- matlockite-type SrFCl: DFT-LDA volume 18.5 Å³/atom; vs experiment: volume 19.74 Å³/atom (diffraction)
- Th4AsP3Te4 (space group I-42m): SevenNet-l3i5 (machine-learned potential) volume 26.7 Å³/atom
- Pb2SeTe (space group R-3m): DFT (PBEsol) volume 30.7 Å³/atom
- LiSbSn2O6 (space group R3): MACE-MPA-0 (machine-learned potential) volume 12.9 Å³/atom